Calculations on AlB3N2P2 (No. 8) with SevenNet-0+D3(BJ) (machine-learned potential) yield a bulk elastic modulus of 74 GPa.
With DFT-r2SCAN, we obtain for Li2TeS3 (No. 14) a calculated lowest direct band-gap energy E_dir of 0.915 eV. When it is measured, the optical gap is 1.95 eV (at an unstated temperature, from the optical absorption spectrum).